Formula & Symmetry & System & experimental value & Method & Average volume per atom [Å3/atom] \\
\hline
NpOsSi & No. 62 & - & - & r2SCAN & 17.8 \\
TaO(BO$_{3}$) & No. 51 & - & TaO(BO3) (I41/amd): volume = 8.82 Å³/atom (diffraction) & HSE06 & 12.0 \\
PbMgBr$_{4}$ & No. 13 & - & - & r2SCAN+rVV10 & 29.7 \\
Li$_{2}$MnCl$_{4}$ & No. 12 & - & - & r2SCAN+rVV10 & 19.3 \\
NiF$_{4}$ & No. 12 & - & - & r2SCAN & 11.7 \\
Li$_{2}$CoGeO$_{4}$ & No. 7 & - & - & r2SCAN & 10.8 \\
RbAuI3 & C2/m & - & volume = 40.85 Å³/atom (295 K, diffraction) & PBE & 44.5 \\
BaCo$_{2}$Ru$_{2}$B$_{4}$ & No. 81 & - & - & PBE & 12.2 \\
Rh$_{3}$Al & No. 221 & - & - & r2SCAN & 13.7 \\
SrMn$_{2}$NiP$_{2}$ & No. 164 & - & - & r2SCAN & 16.7 \\
L12 Pt$_{3}$Pb & - & non-spin-polarized & Pt3Pb (Pm-3m): volume = 16.71 Å³/atom (diffraction) & r2SCAN & 17.1 \\
Ta$_{5}$S$_{2}$ & No. 139 & non-spin-polarized & - & r2SCAN+rVV10 & 17.0 \\
FeCoIrAl & No. 129 & - & - & r2SCAN & 12.6 \\
orthorhombic lanthanum chromite & - & - & volume = 11.71 Å³/atom (diffraction) & r2SCAN+U & 11.8 \\
KCr2F6 & Fdd2 & - & - & r2SCAN+U & 15.8 \\
Li$_{2}$IrSb & No. 129 & - & - & r2SCAN & 15.6 \\
CuAlSiTe$_{4}$ & No. 82 & - & - & r2SCAN+rVV10 & 28.5 \\
Cs$_{3}$RhO$_{3}$ & No. 2 & - & - & r2SCAN & 23.8 \\
HfSi$_{2}$N$_{4}$ & No. 82 & - & - & PBE & 12.1 \\
AgKPO₄ & #49 & - & - & r2SCAN & 17.4 \\
Fe(OH)$_{2}$ & No. 4 & - & Fe(OH)2 (Cmcm): volume = 7.45 Å³/atom (diffraction) & r2SCAN+U+rVV10 & 8.0 \\
LaMgAuP$_{2}$ & No. 156 & - & - & r2SCAN & 21.8 \\
Na$_{2}$ReO$_{4}$F & No. 93 & - & - & PBE & 30.4 \\
SiI$_{3}$ & No. 148 & - & volume = 40.90 Å³/atom (173 K, diffraction) & rev-vdW-DF2 & 40.7 \\
Rb$_{5}$Co$_{2}$F$_{12}$ & No. 2 & - & - & r2SCAN+U & 18.0 \\
LiFeSi$_{2}$O$_{6}$ & No. 15 & - & volume = 10.40 Å³/atom (diffraction) & r2SCAN+U & 10.5 \\
MnFeO(PO$_{4}$) & No. 15 & - & - & r2SCAN & 11.3 \\
Tl2BaSnS4 & Cc & - & - & r2SCAN+rVV10 & 28.1 \\
Ba2SrCu3O6 & C2/m & - & - & HSE06 & 15.0 \\
cubic RbClO$_{4}$ & No. 216 & - & volume = 18.65 Å³/atom (diffraction) & rev-vdW-DF2 & 18.4 \\
CsIrO$_{4}$ & No. 46 & - & - & r2SCAN+rVV10 & 18.9 \\
Zr$_{3}$Zn & No. 221 & - & - & r2SCAN & 20.5 \\